{"compound": "ferroelectric LiTaO3", "space_group": "R3c", "method": "LDA", "ΔHf [eV/atom]": -3.15, "experiment": "formation enthalpy = -1416 kJ/mol (rhombohedral, powder, 298 K, oxide melt solution calorimetry with thermochemical cycle)"}